Computed values

Crystal  Space group  observed  Functional  Remark  Result
cubic perovskite KNiF3  -  -  HSE  -  energy of formation -2.70 eV/atom
KIn(TeO3)2  Pnma  volume = 16.01 Å³/atom (298 K, diffraction)  revTPSS  -  volume 16.2 Å³/atom
NaBH4  P42/nmc  -  r²SCAN  -  isotropic shear modulus 12.2 GPa; isotropic Young's modulus 31.0 GPa; isotropic Poisson's ratio 0.268
cubic Mg2Ge  -  static permittivity = 21.7  GGA-PBE  -  static permittivity 24.9
CeTe3  Cmcm  -  vdW-DF-cx  -  net moment 0.14 μB/atom
AlB2-type TaB2  -  formation enthalpy = -209.2 kJ/mol, or -0.72274 eV/atom (298 K)  HSE06+D3  -  energy of formation -0.81 eV/atom
Zn3P2S8  P-4n2  a = 7.823, c = 9.053 Å (diffraction)  optB86b-vdW  -  lattice constant a 7.749 Å; lattice constant c 9.140 Å
Tl4Nb2S11  P-1  volume = 25.44 Å³/atom (diffraction)  rVV10  -  volume 26.2 Å³/atom
sphalerite ZnSe  -  volume = 22.55 Å³/atom (diffraction)  revTPSS  -  volume 22.9 Å³/atom
ordered chalcopyrite ZnSnP2  -  -  HSE06+D3  -  isotropic shear modulus 44.1 GPa; isotropic Young's modulus 112 GPa; isotropic Poisson's ratio 0.268; elastic constant C11 118 GPa; elastic constant C12 60.6 GPa; elastic constant C13 61.1 GPa
chalcopyrite CuGaS2  -  -  RPBE  -  elastic constant C33 96.1 GPa; elastic constant C44 47.0 GPa; elastic constant C66 47.3 GPa
cubic Y2O3  Ia-3  formation enthalpy = -3.95 eV/atom (cubic, 298 K)  BLYP  -  energy of formation -3.77 eV/atom
FeBr2  P-3m1  formation enthalpy = -247.4 kJ/mol, or -0.8547 eV/atom (298 K)  RPBE  it relaxed far from the starting structure  energy of formation -0.45 eV/atom
rock salt CoO  Fm-3m  a = 4.26 Å (298 K)  RPBE  -  lattice constant a 4.294 Å
δ-TiH2  Fm-3m  volume = 7.42 Å³/atom (diffraction)  rVV10  -  volume 7.3 Å³/atom
alpha-MgH2  -  volume = 10.27 Å³/atom (diffraction)  LDA  -  volume 9.7 Å³/atom